Computed values

With PBE, we obtain for TlInN2 in P3m1 a cell volume per atom of 18 Å3/atom.

Calculations on rhombohedral KCrSe2 in R3m with PBE yield a cell volume per atom of 24 Å3/atom.

Calculations on tetragonal Al2Mo in P4/mmm with PBE yield a cell volume per atom of 19 Å3/atom.

Calculations on MgCd2Zn3O6 in C222 with PBE yield a cell volume per atom of 14 Å3/atom.

Calculations on CdTe (cadmium telluride) (-1.2% biaxial strain in the (001) plane) with bond-order (force field) yield a cell volume per atom of 34 Å3/atom. When unstrained CdTe (F-43m) is measured, the volume is 34.01 Å³/atom (diffraction).

With r²SCAN, we obtain for monoclinic ordered ScGa0.5Al0.5O3 in Cm a cell volume per atom of 11 Å3/atom.

Calculations on B1 barium telluride (-3% uniaxial strain along [111]) with PBEsol yield a cell volume per atom of 42 Å3/atom. Experimentally, unstrained BaTe (Fm-3m) has a volume of 42.62 Å³/atom (diffraction).

With r²SCAN, we obtain for Ba2TiPbO6 in P4/mmm (at 2.5 GPa) a cell volume per atom of 14 Å3/atom.

With PBEsol, we obtain for tetragonal CdSbAlS4 in I-4 (at 4.5 GPa) a cell volume per atom of 22 Å3/atom.

Calculations on wurtzite gallium antimonide with PBE yield a cell volume per atom of 30 Å3/atom.

Calculations on trigonal TiTaAlC in P-3m1 (+1.5% biaxial strain in the (0001) plane) with PBEsol yield a cell volume per atom of 14 Å3/atom.

With rev-vdW-DF2, we obtain for tetragonal MgSn3O4 in P4mm a cell volume per atom of 18 Å3/atom.

Calculations on monoclinic ordered Hf0.5Ti0.5O2 in P2/c (-0.5% uniaxial strain along [001]) with MACE-MPA-0 (machine-learned potential) yield a cell volume per atom of 11 Å3/atom.

With PBE, we obtain for orthorhombic YTiFe11C in Imm2 a cell volume per atom of 12 Å3/atom.

Calculations on pyrite-type silicon diphosphide in Pa-3 with LDA yield a cell volume per atom of 15 Å3/atom. When it is measured, the volume is 15.36 Å³/atom (diffraction).

With PBE, we obtain for orthorhombic Nd3NiGe2 in Pnma a cell volume per atom of 25 Å3/atom.

Calculations on In2TlScBr6 in Fm-3m (at 8 GPa) with PBE yield a cell volume per atom of 30 Å3/atom.

With PBE, we obtain for rhombohedral MnGeO3 (manganese metagermanate) in R3c (-3.6% biaxial strain in the (0001) plane) a cell volume per atom of 10 Å3/atom. In experiments on unstrained MnGeO3 (Pbca), the volume is 12.20 Å³/atom (diffraction).

With PBEsol, we obtain for α-quartz silica (-2% uniaxial strain along [0001]) a cell volume per atom of 13 Å3/atom. In the lab, unstrained SiO2 (P3221) shows a volume of 13.03 Å³/atom (diffraction).

Calculations on hexagonal Nb2RuCo3 in P6_3/mmc with r²SCAN yield a cell volume per atom of 13 Å3/atom.

Calculations on tetragonal HfGeO4 (hafnium germanate) in P4/nbm with PBEsol yield a cell volume per atom of 10 Å3/atom. In experiments on HfGeO4 (I41/a), the volume is 10.34 Å³/atom (diffraction).

Calculations on tetragonal Rb2Co4Zn2O7 in P4_2/mnm with PBE+U yield a cell volume per atom of 14 Å3/atom.

With TPSS, we obtain for trigonal LaLuO3 (lanthanum lutetium oxide) in P3m1 (+2.4% biaxial strain in the (0001) plane) a cell volume per atom of 15 Å3/atom.

Calculations on orthorhombic TaWRe in Amm2 with PBEsol yield a cell volume per atom of 16 Å3/atom.

Calculations on monoclinic HfO2 in P21/c with SevenNet-l3i5 (machine-learned potential) yield a cell volume per atom of 12 Å3/atom. In experiments on it, the volume is 11.53 Å³/atom (diffraction).

With MACE-MPA-0 (machine-learned potential), we obtain for rhombohedral PbSi3 in R3m a cell volume per atom of 25 Å3/atom.

With PET-OMat-S (machine-learned potential), we obtain for tetragonal PbTiO3 in P4mm (+2.4% uniaxial strain along [100]) a cell volume per atom of 14 Å3/atom. In the lab, unstrained PbTiO3 (P4mm) shows a volume of 12.63 Å³/atom (diffraction).

Calculations on α-lithium aluminum oxide in R-3m (-1% biaxial strain in the (0001) plane) with rigid-ion Morse (force field) yield a cell volume per atom of 8 Å3/atom. In the lab, unstrained LiAlO2 (P41212) shows a volume of 10.43 Å³/atom (345 K, diffraction).

With rigid-ion Morse (force field), we obtain for MgZnO2 in R-3m (-1.2% uniaxial strain along [0001]) a cell volume per atom of 9 Å3/atom.

With LDA, we obtain for rhombohedral ordered Sc0.75In0.25N in R-3m a cell volume per atom of 11 Å3/atom.

With SevenNet-0 (machine-learned potential), we obtain for trigonal InSc2N3 in P-3m1 (+1.6% biaxial strain in the (0001) plane) a cell volume per atom of 12 Å3/atom.

Calculations on monoclinic NaOH in P21/m (+0.75% biaxial strain in the (010) plane) with CHGNet 0.3.0 (machine-learned potential) (remark: doubtful) yield a cell volume per atom of 11 Å3/atom. As measured, unstrained NaOH (P21/m) has a volume of 10.98 Å³/atom (diffraction).